At the PET-OMat-S (machine-learned potential) level, cubic Nb2VMo (space group F-43m, no. 216) (remark: without LO-TO splitting) shows a highest Γ-point phonon frequency of 252 cm-1.
According to PBEsol, the (010) surface plane of monoclinic Hf2Co4Ga3 (space group C2/m, no. 12) (film thickness 8.6 Å) has an electron work function of 4.37 eV.
According to PBEsol, hexagonal CrPdAs (space group P-62m, no. 189) has a V/N of 14.7 Å^3/atom.
At the HSE03 level, Rh2ZnIn5 (space group P42/m) shows a calculated band gap of 0.00 eV.
According to r²SCANh, a neutral O vacancy defect (Vac_{O}) (site 2 of 3) in monoclinic Rb4K2Fe2O5 (space group Cm, no. 8) (supercell of 26 atoms) has a calculated largest energy gap near the Fermi level of 1.228 eV, a calculated gap between the highest occupied and lowest unoccupied levels of 0.637 eV, a cell spin magnetic moment of 2 μ_B and a largest local magnetic moment (spin contribution) of 3.356 μ_B.
At the PBEsol level, the (001) surface plane of monoclinic TaV2N (space group C2/m, no. 12) (film thickness 11.3 Å) shows an electronic density of states near the Fermi level (within about 0.2 eV) of 0.791 states/eV per atom and a spin polarization near E_F of -13.45 %.
At the M08-HX level, Cl substituting for Se (site 1 of 2) in Hf5S8Se2 (space group P3m1) (1 in 6) (remark: doubtful) shows a calculated largest energy gap near the Fermi level of 1.661 eV, a cell spin magnetic moment of 0.500 μ_B and a largest local magnetic moment (spin contribution) of 0.099 μ_B. In experiments on undoped HfS1.6Se0.4 (alloy, P-3m1), the band gap is 1.73 eV (300 K, optical absorption edge).
At the HSE06 level, monoclinic MgBe2S3 (space group Cc, no. 9) shows a calculated smallest direct gap of 4.376 eV.
According to SOGGA11, orthorhombic InCu3O2 (space group Pccm, no. 49) has an electronic density of states near the Fermi level (within about 0.4 eV) of 0.203 states/eV per atom.
At the r²SCAN+D3(BJ) level, the (010) surface of Rb2PdO2 (space group Cmc21) (5.6 Å film) shows a CBM depth below vacuum of 0.39 eV.
According to HSE06, O substituting for F in LiScF4 (space group I41/a) (1 in 16) has a calculated gap between the highest occupied and lowest unoccupied levels of 4.129 eV, a cell spin magnetic moment of 1 μ_B and a largest local magnetic moment (spin contribution) of 0.835 μ_B.
According to r²SCAN, a neutral Mg vacancy in MgY4Ga3 (space group P4/mmm) (32-atom cell) has an electronic density of states near the Fermi level (within about 0.4 eV) of 0.543 states/eV per atom.